First-principles data

CaPtCu2 (R3m); PET-OMat-S (machine-learned potential) (remark: without LO-TO splitting); highest phonon wavenumber at q = 0 (without LO–TO splitting) 230 cm^-1
Ga5N3P2 (R3m); PBEsol (remark: without LO-TO splitting); highest phonon wavenumber at q = 0 (without LO–TO splitting) 635 cm^-1
CBrN (Pmmn), at 2 GPa; r2SCAN+D3(BJ) (remark: without LO-TO splitting); highest phonon wavenumber at q = 0 (without LO–TO splitting) 2250 cm^-1 [experimental value: CBrN (Pmmn) at ambient pressure: highest zone-centre phonon 2190 cm⁻¹ (polycrystal, 78 K, Raman)]
In2Ga3AsSb4 (Imm2); PBEsol (remark: without LO-TO splitting); highest phonon wavenumber at q = 0 (without LO–TO splitting) 223 cm^-1